Relaxed structures from a DFT study of interstitial Au in Y3Al5O12 (Ia-3d)

They can include metastable forms and reference structures, such as a clean host or a free molecule. Learned potentials proposed many of the starting structures, and made any amorphous part.

A periodic cell (Al20AuO48Y12, charge +1), relaxed in HSE06 with forces of up to 0.11 eV/Å left:
81
Lattice="6.0052 6.0052 -6.0052 6.0052 6.0052 6.0052 6.0052 -6.0052 -6.0052" pbc="T T T"
Al 11.985 0.019 -11.968
O 11.638 0.616 -10.178
Al 9.022 2.994 -8.98
Al 8.955 -2.909 -8.893
Al 10.522 0.062 -8.931
O 13.251 2.392 -8.59
O 9.35 1.237 -8.332
Al 12.003 2.978 -7.472
O 8.394 3.408 -7.23
O 7.739 -0.35 -6.609
O 12.553 4.242 -6.398
O 6.594 -4.232 -6.327
O 11.336 1.772 -6.324
Al 8.912 -1.51 -5.988
Y 8.941 1.534 -5.995
Al 9.01 4.523 -6.023
Y 15.006 4.467 -5.989
Al 6.097 -0.119 -5.866
Al 11.738 -0.069 -5.921
O 6.549 1.795 -5.69
O 10.073 -0.366 -5.364
O 7.792 5.636 -5.404
O 13.805 6.347 -5.407
O 8.358 -2.646 -4.779
O 9.575 3.349 -4.837
Al 5.949 2.987 -4.508
O 14.144 3.057 -4.523
Y 6.009 -3.052 -4.433
Y 11.872 3.159 -4.427
O 11.699 5.437 -4.268
O 12.256 0.517 -4.174
O 6.422 -0.658 -4.141
O 8.605 1.215 -3.587
O 9.378 7.232 -3.647
O 15.391 4.867 -3.479
O 4.728 2.424 -3.359
O 7.175 3.569 -3.369
O 13.209 8.398 -3.362
Al 10.471 5.942 -3.181
Y 7.517 5.918 -3.101
Al 9.024 -2.958 -3.036
Y 4.488 0.042 -2.998
Al 8.973 2.963 -3.005
Y 13.522 6.006 -2.994
Al 7.507 -0.004 -2.943
Y 10.462 0.026 -2.923
O 4.784 -2.418 -2.612
O 10.774 2.348 -2.599
O 9.448 4.673 -2.636
O 13.129 3.731 -2.46
O 8.638 -1.211 -2.357
O 2.584 1.256 -2.402
O 6.352 0.651 -1.795
O 11.393 6.575 -1.773
O 5.68 5.469 -1.722
Y 5.997 3.017 -1.507
Y 12.112 9.212 -1.535
Al 11.949 2.978 -1.433
O 9.848 8.773 -1.314
O 8.399 2.652 -1.173
O 3.597 3.391 -1.161
O 8.426 6.213 -1.088
Al 9.969 7.127 -0.83
O 4.199 -0.327 -0.603
O 10.213 0.36 -0.578
O 11.374 4.165 -0.268
Al 6.023 0.025 -0.04
Y 2.978 1.507 -0.004
Al 8.998 1.482 0.02
Y 9.024 4.438 0.11
O 5.422 1.817 0.353
O 6.603 4.28 0.359
Au 7.934 7.482 0.357
O 11.402 10.255 0.406
O 10.384 6.296 0.659
O 9.597 2.583 1.265
Al 6.014 3.023 1.488
O 8.629 4.805 2.41
O 4.815 3.688 2.574
Al 7.483 6.023 3.011
O 6.373 5.439 4.25

A periodic cell (Al20AuO48Y12, net moment 1 μB), relaxed in HSE06 with forces of up to 0.14 eV/Å left:
81
Lattice="6.0052 6.0052 -6.0052 6.0052 6.0052 6.0052 6.0052 -6.0052 -6.0052" pbc="T T T"
Al 11.984 0.024 -11.965
O 11.642 0.633 -10.18
Al 9.018 3.001 -8.973
Al 8.963 -2.901 -8.915
Al 10.549 0.078 -8.915
O 13.25 2.397 -8.596
O 9.361 1.253 -8.34
Al 12.009 2.972 -7.469
O 8.382 3.399 -7.228
O 7.733 -0.359 -6.623
O 12.55 4.242 -6.39
O 6.585 -4.221 -6.329
O 11.319 1.777 -6.345
Al 8.918 -1.512 -6.002
Y 8.969 1.513 -6.015
Al 9.015 4.506 -6.019
Y 14.996 4.485 -6.002
Al 6.087 -0.11 -5.883
Al 11.79 -0.063 -5.92
O 6.555 1.799 -5.682
O 10.091 -0.378 -5.403
O 7.791 5.628 -5.417
O 13.805 6.376 -5.415
O 9.595 3.292 -4.888
O 8.349 -2.634 -4.788
O 14.236 3.109 -4.567
Al 5.945 2.984 -4.505
Y 5.999 -3.032 -4.442
Y 11.908 3.148 -4.433
O 6.418 -0.661 -4.15
O 11.713 5.465 -4.247
O 12.147 0.498 -4.089
O 9.395 7.262 -3.7
O 8.596 1.202 -3.587
O 7.178 3.554 -3.38
O 15.409 4.892 -3.434
O 13.196 8.384 -3.355
O 4.737 2.422 -3.346
Y 7.549 5.899 -3.12
Al 10.471 5.982 -3.147
Al 9.011 -2.97 -3.035
Y 4.476 0.043 -2.99
Al 7.492 -0.01 -2.95
Al 8.984 2.948 -3.033
Y 13.531 6.007 -2.996
Y 10.43 0.022 -2.885
O 9.483 4.635 -2.829
O 4.789 -2.409 -2.607
O 10.765 2.344 -2.594
O 13.128 3.708 -2.48
O 8.61 -1.22 -2.358
O 2.581 1.255 -2.386
O 6.347 0.644 -1.793
O 5.714 5.455 -1.731
O 11.401 6.621 -1.74
Y 6.005 3.021 -1.502
Y 12.106 9.199 -1.525
Al 11.933 2.988 -1.438
O 8.643 6.169 -1.286
O 9.818 8.799 -1.288
O 8.398 2.69 -1.18
O 3.595 3.382 -1.169
Al 9.943 7.171 -0.763
O 4.199 -0.337 -0.597
O 10.21 0.387 -0.568
O 11.36 4.184 -0.285
Al 6.017 0.025 -0.027
Y 2.977 1.507 -0.008
Al 8.995 1.522 0.018
Y 8.94 4.518 0.154
O 5.406 1.804 0.344
O 6.573 4.229 0.377
O 11.397 10.26 0.417
Au 7.876 7.285 0.533
O 10.398 6.317 0.703
O 9.586 2.617 1.267
Al 5.984 2.992 1.502
O 8.613 4.79 2.465
O 4.799 3.674 2.592
Al 7.462 6.033 3.016
O 6.366 5.429 4.274

A periodic cell (Al20AuO48Y12, charge -1), relaxed in HSE06 with forces of up to 0.13 eV/Å left:
81
Lattice="6.0052 6.0052 -6.0052 6.0052 6.0052 6.0052 6.0052 -6.0052 -6.0052" pbc="T T T"
Au 11.142 0.754 -10.246
O 13.3 2.404 -8.69
O 9.505 1.315 -8.628
Al 10.124 -0.378 -8.345
Al 12.049 2.973 -7.576
O 8.651 -0.435 -7.384
O 8.444 3.355 -7.269
O 6.711 -4.179 -6.478
O 12.677 4.21 -6.451
O 11.452 1.772 -6.429
Al 9.086 4.486 -6.078
Y 15.084 4.524 -6.109
Al 9.04 -1.439 -5.97
Y 9.016 1.451 -5.985
Al 6.017 0.061 -5.912
O 6.604 1.85 -5.672
O 7.88 5.644 -5.524
O 13.894 6.395 -5.534
O 10.387 -0.396 -5.377
O 7.838 -0.289 -5.261
O 14.453 2.646 -4.892
O 9.692 3.393 -4.853
O 8.512 -2.738 -4.848
Y 6.204 -2.766 -4.569
Y 12.069 3.021 -4.575
Al 6.02 3.095 -4.565
O 12.46 0.663 -4.281
O 11.706 5.425 -4.303
O 6.005 -0.629 -4.114
O 15.432 4.73 -3.723
O 8.741 1.324 -3.594
O 9.457 7.195 -3.624
O 7.266 3.681 -3.452
O 13.3 8.429 -3.453
Al 7.544 -0.001 -3.358
O 4.843 2.429 -3.427
Y 13.576 6.104 -3.234
Al 3.094 -2.967 -3.078
Y 10.539 0.017 -3.1
Al 9.089 3.051 -3.062
Y 7.553 6.012 -3.023
Al 10.618 6.009 -3.029
Y 4.495 0.031 -2.888
O 4.834 -2.39 -2.657
O 10.877 2.461 -2.691
O 13.289 3.607 -2.75
O 8.66 -1.203 -2.587
O 2.647 1.244 -2.448
O 9.456 4.822 -2.439
O 6.489 0.622 -1.908
O 11.825 6.595 -1.832
O 5.718 5.309 -1.73
Y 6.109 2.965 -1.561
Al 12.111 3.046 -1.586
Y 12.092 8.982 -1.581
O 8.451 2.717 -1.3
O 9.671 8.672 -1.296
O 3.731 3.337 -1.23
O 10.257 0.383 -0.809
O 7.832 6.392 -0.69
O 4.296 -0.362 -0.648
O 11.59 4.299 -0.46
Al 9.076 1.543 -0.164
Al 6.106 0.002 -0.123
Y 9.08 4.55 -0.055
Al 9.033 7.543 -0.106
Y 3.087 1.516 -0.04
Al 6.093 6 -0.006
O 11.469 10.241 0.207
O 5.507 1.783 0.304
O 6.744 4.218 0.345
O 10.232 6.423 0.456
O 9.652 2.711 1.058
Al 6.077 3.019 1.431
O 8.712 4.819 2.344
O 4.868 3.583 2.579
Al 3.078 3 2.939
Al 7.57 6.031 2.897
Al 9.04 8.997 2.925
O 6.447 5.383 4.071
Al 6.172 5.989 5.762

A periodic cell (Al20AuO48Y12, charge +5), relaxed in DD-RSH-CAM:
81
Lattice="6.0052 6.0052 -6.0052 6.0052 6.0052 6.0052 6.0052 -6.0052 -6.0052" pbc="T T T"
O 11.697 0.564 -10.258
Al 10.535 0.049 -9.02
Al 9.014 3.023 -8.869
O 13.258 2.389 -8.564
O 9.389 1.235 -8.392
Al 12.039 2.971 -7.388
O 8.397 3.396 -7.174
O 7.664 -0.577 -6.684
O 11.403 1.784 -6.271
O 12.651 4.139 -6.249
Al 9.083 -1.477 -6.083
Al 12.025 0.064 -5.978
Y 9.054 1.543 -5.997
Al 9.076 4.519 -6.022
Al 6.231 5.876 -5.914
Y 15.088 4.467 -5.759
Al 11.965 5.799 -5.82
O 6.62 1.819 -5.647
O 7.985 -2.733 -5.45
O 10.202 -0.37 -5.424
O 7.938 5.736 -5.437
O 13.697 6.243 -5.323
O 9.625 3.381 -4.825
O 14.458 2.611 -4.706
Al 6.015 2.993 -4.493
Y 5.995 -3.03 -4.296
O 6.28 -0.612 -4.295
Y 12.074 2.94 -4.344
O 12.408 0.57 -4.161
O 11.601 5.359 -4.106
O 8.614 1.212 -3.708
O 15.438 4.804 -3.57
O 9.404 7.272 -3.548
O 4.833 2.355 -3.354
O 7.197 3.63 -3.368
O 13.292 8.441 -3.369
Al 7.543 -0.076 -3.236
Al 8.945 3.087 -3.177
Y 10.501 -0.122 -3.142
Y 4.514 -0.008 -2.953
Al 3.07 2.959 -2.984
Y 13.523 6.069 -3.023
Y 7.536 6.048 -2.939
Al 10.496 5.987 -2.912
Al 9.083 8.924 -2.765
O 8.624 -1.337 -2.739
O 10.64 2.292 -2.677
O 13.359 3.588 -2.601
O 4.812 -2.421 -2.526
O 9.322 4.791 -2.421
O 2.676 1.2 -2.274
O 6.718 0.58 -1.786
O 5.652 5.482 -1.775
O 11.637 6.628 -1.743
Y 5.903 3.231 -1.538
Y 12.049 9.037 -1.504
O 8.488 2.712 -1.184
O 3.734 3.387 -1.222
O 9.647 8.698 -1.082
O 9.728 0.486 -0.954
Al 12.942 3.561 -0.951
Al 8.047 1.065 -0.757
Au 10.414 2.315 -0.761
O 4.332 -0.401 -0.604
O 7.786 6.422 -0.557
O 11.302 4.056 -0.487
O 12.233 1.805 -0.449
Al 11.932 6.183 0.031
Y 3.307 1.482 0.078
Al 9.004 7.52 0.058
Y 8.84 4.598 0.209
O 5.55 1.762 0.308
O 6.592 4.242 0.385
O 11.448 10.258 0.398
O 10.191 6.358 0.616
O 9.86 2.7 1.124
Al 6.065 2.975 1.5
O 8.663 4.803 2.496
O 4.798 3.513 2.606
Al 7.505 6.036 3.114
O 6.315 5.434 4.29

A periodic cell (Al20AuO48Y12, charge +4, net moment 1 μB), relaxed in DD-RSH-CAM with forces of up to 0.12 eV/Å left:
81
Lattice="6.0052 6.0052 -6.0052 6.0052 6.0052 6.0052 6.0052 -6.0052 -6.0052" pbc="T T T"
O 11.613 0.658 -10.166
Al 10.5 0.064 -8.964
O 13.235 2.392 -8.619
O 9.347 1.257 -8.353
Al 12.043 2.954 -7.473
O 8.258 3.696 -7.438
O 7.8 -0.374 -6.604
O 6.506 -4.224 -6.422
O 12.57 4.243 -6.372
O 11.462 1.793 -6.237
Y 14.844 4.523 -6.059
Al 6.014 -0.047 -6.011
Y 9 1.456 -5.99
Al 8.898 4.624 -6.035
Al 5.886 -5.857 -5.886
Al 9.018 -1.454 -5.929
O 6.667 1.845 -5.707
O 7.705 5.72 -5.417
O 13.724 6.384 -5.381
O 10.232 -0.302 -5.337
O 9.422 3.395 -4.916
O 8.376 -2.622 -4.79
O 14.398 2.487 -4.765
Y 11.579 3.345 -4.589
Y 6.032 -2.968 -4.493
Al 6.176 2.927 -4.453
O 6.351 -0.582 -4.222
O 11.595 5.484 -4.219
O 8.571 1.218 -3.604
O 15.367 4.838 -3.563
O 9.354 7.235 -3.583
Al 13.605 1.687 -3.432
O 13.188 8.384 -3.38
O 4.936 2.479 -3.349
O 7.263 3.642 -3.331
Al 3.14 -3.08 -3.113
Y 13.487 6.116 -3.054
Al 8.96 -2.999 -3.022
Y 4.532 0.004 -2.993
Al 7.47 -0.006 -3
Al 8.927 2.983 -2.954
Y 7.499 6.023 -3.007
Al 10.463 6.028 -2.994
Y 10.415 -0.004 -2.932
Al 3.4 3.203 -2.847
O 13.07 3.264 -2.782
O 10.673 2.388 -2.692
O 4.824 -2.482 -2.595
O 8.596 -1.213 -2.394
O 2.878 1.435 -2.359
O 9.385 4.78 -2.433
O 6.36 0.605 -1.787
O 5.627 5.446 -1.788
O 11.639 6.56 -1.804
Y 11.79 8.782 -1.554
Al 11.851 2.962 -1.51
Y 6.102 3.012 -1.444
O 8.378 2.645 -1.181
O 9.569 8.664 -1.192
O 3.698 3.495 -1.128
O 4.179 -0.338 -0.577
O 7.783 6.341 -0.562
O 10.101 0.349 -0.519
O 11.404 4.212 -0.389
Al 5.991 5.958 -0.065
Al 9.024 7.46 -0.051
Al 5.966 0.075 -0.032
Al 8.934 1.5 0.027
Y 3.03 1.561 0.03
Y 9.058 4.502 -0.036
O 5.384 1.814 0.35
O 6.574 4.242 0.399
O 10.269 6.403 0.549
O 11.295 10.243 0.622
O 9.649 2.578 1.184
Al 5.963 3.011 1.493
O 8.89 4.696 2.243
O 6.534 6.406 2.184
O 4.739 3.575 2.614
Au 7.41 5.051 3.401
O 5.911 5.123 4.591

A periodic cell (Al20AuO48Y12, charge +3), relaxed in DD-RSH-CAM with forces of up to 0.15 eV/Å left:
81
Lattice="6.0052 6.0052 -6.0052 6.0052 6.0052 6.0052 6.0052 -6.0052 -6.0052" pbc="T T T"
O 11.602 0.607 -10.165
Al 10.49 0.045 -8.948
O 13.226 2.382 -8.625
O 9.356 1.263 -8.337
Al 12.054 2.957 -7.464
O 8.255 3.741 -7.468
O 7.794 -0.375 -6.606
O 6.494 -4.251 -6.388
O 12.581 4.237 -6.352
O 11.472 1.799 -6.224
Al 8.904 4.621 -6.052
Al 6.015 -0.011 -6.004
Y 8.971 1.458 -5.976
Y 14.949 4.51 -5.982
Al 9.007 -1.458 -5.926
Al 17.881 6.013 -5.891
O 6.669 1.835 -5.664
O 7.715 5.703 -5.42
O 13.743 6.376 -5.369
O 10.219 -0.303 -5.338
O 9.417 3.394 -4.922
O 8.372 -2.625 -4.786
O 14.433 2.484 -4.746
Y 11.576 3.359 -4.576
Y 6.021 -3.001 -4.497
Al 6.081 3.02 -4.486
O 6.349 -0.59 -4.218
O 11.597 5.495 -4.196
O 8.566 1.221 -3.606
O 9.335 7.231 -3.588
O 15.314 4.841 -3.501
Al 13.602 1.682 -3.443
O 13.224 8.409 -3.378
O 4.925 2.459 -3.309
O 7.236 3.647 -3.334
Al 3.146 -3.083 -3.119
Al 8.957 -2.997 -3.009
Y 4.543 0.019 -2.998
Al 7.471 -0.011 -2.999
Y 10.402 -0.001 -2.97
Al 8.907 2.985 -2.972
Y 7.485 6.01 -3.01
Al 10.463 6.056 -2.975
Y 13.473 6.169 -3.03
Al 3.386 3.193 -2.83
O 13.06 3.234 -2.773
O 10.665 2.386 -2.691
O 4.828 -2.491 -2.584
O 8.602 -1.213 -2.404
O 9.387 4.782 -2.446
O 2.857 1.414 -2.346
O 6.369 0.596 -1.778
O 5.621 5.44 -1.766
O 11.627 6.618 -1.788
Al 11.85 2.927 -1.492
Y 6.1 3.003 -1.439
Y 11.773 8.93 -1.431
O 8.381 2.64 -1.186
O 9.534 8.661 -1.198
O 3.686 3.476 -1.108
O 4.191 -0.337 -0.569
O 7.793 6.331 -0.568
O 10.102 0.333 -0.538
O 11.411 4.214 -0.4
Y 9.084 4.496 -0.054
Al 9.023 7.458 -0.053
Al 5.989 0.064 -0.024
Y 3.012 1.55 0.046
Al 8.943 1.486 0.015
Al 6.004 5.963 -0.04
O 5.399 1.804 0.364
O 6.571 4.233 0.411
O 10.27 6.41 0.549
O 11.298 10.179 0.49
O 9.666 2.555 1.175
Al 5.969 2.999 1.518
O 6.538 6.428 2.059
O 8.953 4.678 2.196
O 4.741 3.566 2.631
Au 7.442 5.083 3.295
O 5.951 5.277 4.427

A periodic cell (Al20AuO48Y12, charge +2, net moment 1 μB), relaxed in DD-RSH-CAM:
81
Lattice="6.0052 6.0052 -6.0052 6.0052 6.0052 6.0052 6.0052 -6.0052 -6.0052" pbc="T T T"
O 11.586 0.548 -10.251
O 13.472 2.151 -9.099
Al 9.02 -2.984 -9
Al 10.511 -0.017 -9.003
O 9.403 1.228 -8.427
Au 12.365 1.982 -7.552
O 8.374 3.35 -7.23
Al 11.048 3.968 -7.007
O 7.808 -0.366 -6.612
O 10.14 5.397 -6.589
O 6.557 -4.195 -6.367
O 12.588 4.365 -6.303
O 10.959 2.354 -6.193
Al 9.051 -1.49 -6.08
Y 15.013 4.515 -6.059
Al 8.739 4.475 -5.953
Y 8.879 1.512 -5.906
Al 12.165 6.113 -5.895
O 6.557 1.787 -5.647
O 10.246 -0.335 -5.467
O 7.693 5.715 -5.455
O 13.874 6.42 -5.381
O 8.512 -2.626 -4.886
O 14.412 2.659 -4.816
O 9.331 3.456 -4.706
Y 6.01 -2.985 -4.534
Al 5.954 3.006 -4.535
Y 12.136 3.02 -4.417
O 6.362 -0.593 -4.254
O 12.363 0.555 -4.273
O 11.727 5.391 -4.177
O 9.522 7.127 -3.747
O 8.615 1.181 -3.568
O 15.379 4.779 -3.579
O 4.762 2.385 -3.413
O 7.136 3.579 -3.364
O 13.224 8.376 -3.371
Y 4.467 0.108 -3.194
Y 7.555 5.867 -3.211
Al 7.478 -0.051 -2.999
Y 10.486 0.001 -3.012
Al 8.983 2.983 -2.981
Al 10.553 5.956 -2.998
Y 13.556 6.008 -2.951
O 4.773 -2.332 -2.674
O 10.815 2.427 -2.678
O 13.257 3.586 -2.58
O 8.632 -1.266 -2.452
O 2.627 1.203 -2.425
O 9.364 4.8 -2.36
O 6.303 0.544 -1.8
O 5.658 5.407 -1.763
O 11.659 6.59 -1.785
Y 5.997 2.942 -1.545
Al 11.997 3.007 -1.498
Y 11.98 8.983 -1.525
O 9.57 8.613 -1.271
O 8.419 2.624 -1.225
O 3.657 3.35 -1.244
O 10.2 0.365 -0.654
O 7.698 6.447 -0.568
O 11.401 4.223 -0.383
Al 11.938 0.032 -0.038
Y 2.995 1.517 -0.017
Al 9.053 1.521 -0.012
Y 9.039 4.477 -0.037
Al 12.015 5.989 -0.038
Al 9.008 7.533 -0.018
Al 6.01 5.731 0.087
O 5.418 1.746 0.337
O 11.389 10.206 0.315
O 6.641 4.099 0.354
O 10.182 6.369 0.545
O 9.625 2.668 1.188
Al 6.018 2.921 1.498
O 8.631 4.797 2.376
O 4.828 3.583 2.596
Al 3.106 2.96 2.881
Al 8.965 2.98 2.956
Al 7.492 5.991 2.99
O 6.345 5.424 4.186

A periodic cell (Al20AuO48Y12, charge +1), relaxed in DD-RSH-CAM with forces of up to 0.26 eV/Å left:
81
Lattice="6.0052 6.0052 -6.0052 6.0052 6.0052 6.0052 6.0052 -6.0052 -6.0052" pbc="T T T"
Al 11.982 0.018 -11.964
O 11.64 0.605 -10.168
Al 9.021 2.992 -8.98
Al 8.947 -2.902 -8.892
Al 10.521 0.067 -8.923
O 13.249 2.414 -8.589
O 9.343 1.239 -8.338
Al 11.999 2.978 -7.472
O 8.402 3.406 -7.229
O 7.734 -0.35 -6.593
O 12.533 4.24 -6.397
O 6.58 -4.235 -6.32
O 11.363 1.768 -6.32
Al 8.908 -1.513 -5.989
Y 8.946 1.53 -5.995
Al 9.008 4.522 -6.023
Y 15.005 4.47 -5.991
Al 6.098 -0.122 -5.856
Al 11.727 -0.078 -5.921
O 6.547 1.802 -5.693
O 10.068 -0.367 -5.383
O 7.791 5.635 -5.415
O 13.807 6.343 -5.426
O 8.367 -2.644 -4.778
O 9.567 3.34 -4.849
Al 5.951 2.987 -4.509
O 14.147 3.086 -4.517
Y 6.008 -3.053 -4.431
Y 11.875 3.171 -4.426
O 11.697 5.449 -4.268
O 12.259 0.484 -4.179
O 6.424 -0.642 -4.137
O 8.611 1.214 -3.567
O 9.371 7.228 -3.644
O 15.39 4.875 -3.45
O 4.731 2.438 -3.358
O 7.172 3.555 -3.366
O 13.206 8.414 -3.36
Al 10.467 5.946 -3.19
Y 7.523 5.914 -3.095
Al 9.027 -2.956 -3.037
Y 4.494 0.048 -3.003
Al 8.976 2.965 -3.008
Y 13.522 6 -2.995
Al 7.508 -0.004 -2.941
Y 10.472 0.035 -2.924
O 9.439 4.678 -2.67
O 4.783 -2.438 -2.614
O 10.78 2.362 -2.6
O 13.121 3.724 -2.454
O 8.647 -1.205 -2.368
O 2.583 1.251 -2.423
O 6.351 0.638 -1.795
O 11.378 6.561 -1.784
O 5.678 5.48 -1.72
Y 5.995 3.014 -1.501
Y 12.11 9.219 -1.538
Al 11.949 2.977 -1.426
O 9.845 8.764 -1.318
O 8.417 2.657 -1.17
O 3.574 3.385 -1.16
O 8.446 6.207 -1.085
Al 9.973 7.119 -0.844
O 4.189 -0.322 -0.59
O 10.211 0.358 -0.566
O 11.386 4.158 -0.261
Al 6.021 0.024 -0.042
Y 2.972 1.513 -0.005
Al 8.998 1.481 0.02
Y 9.027 4.435 0.118
O 5.436 1.816 0.354
O 6.585 4.273 0.353
Au 7.961 7.497 0.369
O 11.412 10.252 0.404
O 10.396 6.291 0.638
O 9.579 2.582 1.264
Al 6.011 3.023 1.488
O 8.637 4.81 2.422
O 4.815 3.678 2.574
Al 7.481 6.017 3.009
O 6.372 5.447 4.25

A periodic cell (Al20AuO48Y12, net moment 1 μB), relaxed in DD-RSH-CAM with forces of up to 0.23 eV/Å left:
81
Lattice="6.0052 6.0052 -6.0052 6.0052 6.0052 6.0052 6.0052 -6.0052 -6.0052" pbc="T T T"
Al 11.982 0.023 -11.958
O 11.644 0.619 -10.171
Al 9.018 3.001 -8.973
Al 8.957 -2.893 -8.91
Al 10.547 0.078 -8.909
O 13.249 2.422 -8.595
O 9.358 1.254 -8.347
Al 12.003 2.977 -7.471
O 8.39 3.4 -7.23
O 7.734 -0.354 -6.606
O 12.534 4.242 -6.39
O 6.572 -4.225 -6.322
O 11.335 1.781 -6.341
Al 8.916 -1.512 -6.001
Y 8.977 1.516 -6.021
Al 9.013 4.505 -6.019
Y 14.993 4.482 -6.003
Al 6.09 -0.113 -5.873
Al 11.781 -0.067 -5.915
O 6.548 1.806 -5.685
O 10.087 -0.374 -5.423
O 7.793 5.628 -5.427
O 13.808 6.373 -5.436
O 9.585 3.281 -4.902
O 8.36 -2.63 -4.786
O 14.236 3.13 -4.557
Al 5.947 2.985 -4.506
Y 6 -3.037 -4.439
Y 11.906 3.164 -4.432
O 11.717 5.479 -4.249
O 6.419 -0.646 -4.146
O 12.147 0.46 -4.083
O 9.39 7.26 -3.694
O 8.603 1.2 -3.564
O 7.174 3.54 -3.375
O 15.405 4.898 -3.406
O 13.191 8.398 -3.354
O 4.738 2.435 -3.347
Al 10.468 5.981 -3.16
Y 7.554 5.892 -3.123
Al 9.015 -2.967 -3.036
Y 4.481 0.052 -2.994
Al 8.987 2.953 -3.038
Y 13.534 6.005 -2.998
Al 7.493 -0.009 -2.947
Y 10.444 0.034 -2.879
O 9.477 4.64 -2.87
O 4.788 -2.426 -2.612
O 10.771 2.358 -2.595
O 13.119 3.703 -2.475
O 8.622 -1.212 -2.367
O 2.578 1.249 -2.403
O 6.345 0.632 -1.794
O 11.391 6.606 -1.753
O 5.712 5.467 -1.728
Y 6.002 3.018 -1.5
Y 12.106 9.207 -1.525
Al 11.935 2.986 -1.431
O 8.665 6.148 -1.295
O 9.815 8.784 -1.288
O 8.413 2.696 -1.178
O 3.572 3.376 -1.164
Al 9.952 7.152 -0.783
O 4.19 -0.333 -0.583
O 10.207 0.384 -0.555
O 11.382 4.179 -0.276
Al 6.016 0.027 -0.03
Y 2.972 1.511 -0.005
Al 8.996 1.523 0.017
Y 8.934 4.514 0.167
O 5.42 1.805 0.345
O 6.556 4.225 0.371
O 11.405 10.257 0.417
Au 7.88 7.292 0.527
O 10.407 6.309 0.682
O 9.568 2.617 1.267
Al 5.982 2.995 1.501
O 8.618 4.796 2.477
O 4.8 3.662 2.595
Al 7.457 6.025 3.023
O 6.365 5.436 4.28

A periodic cell (Al20AuO48Y12, charge -1), relaxed in DD-RSH-CAM with forces of up to 0.11 eV/Å left:
81
Lattice="6.0052 6.0052 -6.0052 6.0052 6.0052 6.0052 6.0052 -6.0052 -6.0052" pbc="T T T"
Au 11.15 0.77 -10.257
O 9.503 1.312 -8.667
O 13.302 2.424 -8.683
Al 10.12 -0.365 -8.355
Al 12.049 2.977 -7.573
O 8.685 -0.422 -7.372
O 8.463 3.345 -7.267
O 6.712 -4.178 -6.489
O 11.465 1.778 -6.427
O 12.662 4.211 -6.446
Al 9.088 4.482 -6.08
Y 15.088 4.524 -6.104
Al 9.047 -1.432 -5.969
Y 9.009 1.45 -5.968
Al 6.006 0.061 -5.906
O 6.587 1.844 -5.667
O 7.89 5.645 -5.554
O 13.893 6.389 -5.539
O 10.383 -0.387 -5.369
O 7.836 -0.296 -5.263
O 14.466 2.647 -4.898
O 9.677 3.393 -4.852
O 8.525 -2.736 -4.848
Y 6.226 -2.757 -4.568
Y 12.066 3.018 -4.578
Al 6.02 3.095 -4.564
O 12.461 0.649 -4.279
O 11.711 5.437 -4.294
O 6.007 -0.611 -4.116
O 15.425 4.727 -3.707
O 8.738 1.325 -3.592
O 9.45 7.191 -3.609
O 7.259 3.676 -3.45
Al 7.546 0.002 -3.366
O 4.843 2.447 -3.429
O 13.295 8.438 -3.449
Y 13.585 6.109 -3.226
Al 3.096 -2.975 -3.083
Y 10.54 0.018 -3.093
Al 9.086 3.051 -3.06
Y 7.558 6.01 -3
Al 10.615 6.009 -3.03
Y 4.501 0.016 -2.874
O 13.288 3.584 -2.753
O 4.84 -2.406 -2.667
O 10.876 2.478 -2.691
O 8.663 -1.2 -2.611
O 2.659 1.236 -2.469
O 9.456 4.822 -2.447
O 6.485 0.613 -1.908
O 11.824 6.589 -1.84
O 5.701 5.326 -1.723
Y 6.098 2.967 -1.564
Al 12.113 3.044 -1.587
Y 12.093 8.975 -1.579
O 8.454 2.717 -1.304
O 9.654 8.676 -1.293
O 3.719 3.328 -1.224
O 10.246 0.385 -0.799
O 7.827 6.39 -0.677
O 4.296 -0.364 -0.636
O 11.614 4.295 -0.455
Al 9.062 1.542 -0.17
Al 6.107 0.003 -0.121
Y 9.064 4.541 -0.051
Al 9.031 7.54 -0.107
Y 3.09 1.522 -0.042
Al 6.082 5.999 -0.001
O 11.484 10.237 0.205
O 5.523 1.783 0.305
O 6.725 4.215 0.344
O 10.224 6.411 0.429
O 9.624 2.706 1.048
Al 6.078 3.016 1.434
O 8.712 4.818 2.359
O 4.872 3.564 2.585
Al 3.08 3.001 2.941
Al 7.571 6.031 2.896
Al 9.041 8.996 2.925
O 6.446 5.402 4.069
Al 6.189 5.988 5.757
